DFT results

OsTlBr6 (space group R-3m), +1.5% uniaxial strain along [11-20] / PBEsol / volume 29.8 Å³/atom
CBr2O4 (space group Pna21) / r²SCAN+rVV10 / hole mass (harmonic mean over directions) 4.339 m_e
chalcopyrite magnesium silicon nitride, -2.4% biaxial strain in the (001) plane / PBEsol / static dielectric constant 8.5 [experimental value: unstrained MgSiN2 (Pna21): static permittivity 9.5 (powder)]
β-vanadium(V) oxide, +2% biaxial strain in the (001) plane, other dimensions held / rev-vdW-DF2 / computed smallest direct gap 1.643 eV [experimental value: unstrained V2O5 (Pmmn): smallest direct gap 2.3 eV (powder, diffuse reflectance)]
Lu2CrAlO6 (space group P4/mmm) / CHGNet 0.3.0 (machine-learned potential) (remark: not the ground state; without LO-TO splitting) / highest zone-center phonon 941 cm-1
Ga3Al5PAs7 (space group Pm) / HSE06 / computed band gap 1.96 eV
Ag4SiGeS6 (space group P1), -1% uniaxial strain along [100] / r²SCAN / longest distance from S to its first shell of neighbours 2.619 Å / mean transverse strain 0.350 %
Mg6MnAs2 (space group P-62m) / PET-OMat-S (machine-learned potential) / elastic constant C44 28.37 GPa / Poisson's ratio (Hill average) 0.301 / longitudinal speed of sound in a polycrystal 5.292 km/s / transverse speed of sound in a polycrystal 2.825 km/s / elastic Debye temperature 348.1 K
NiZnC4N4 (space group P42/mcm), at 6 GPa / ωB97X / computed smallest direct gap 10.11 eV
ScGeIO6 (space group P312), on the lattice of ScPbIO6 / LDA / onset of strong absorption (10 per μm) 2.748 eV / reflectance at 589 nm 19.65 % / refractive index at 589 nm 2.589 / extinction coefficient at 589 nm 0.092 / refractive index at 193 nm 1.758 / extinction coefficient at 193 nm 1.173
LiSb3O8 (space group P21/c) / PBEsol / volume 11.2 Å³/atom
Sn4STe3 (space group R3m), on the lattice of Ge4STe3 / MACE-MPA-0 (machine-learned potential) / elastic constant C44 47.50 GPa / Poisson's ratio (Hill average) 0.405 / longitudinal speed of sound in a polycrystal 3.780 km/s / transverse speed of sound in a polycrystal 1.511 km/s / elastic Debye temperature 170.5 K
NbWMoSe6 (space group P3m1) / r²SCAN+rVV10 / formation energy -0.77 eV/atom
Ag8Ni (space group I4/mmm), +3% biaxial strain in the (001) plane / HSE12 / energy relative to the unstrained cell 5.057 meV/atom / mean in-plane stress, positive in tension 1.755 GPa
Sc3NiZn2 (space group P-3m1), at 12 GPa / PBEsol / volume 15.4 Å³/atom
TaMoRu2Ni2Si6 (space group Cm), +2% uniaxial strain along [001] / PBEsol / volume 14.8 Å³/atom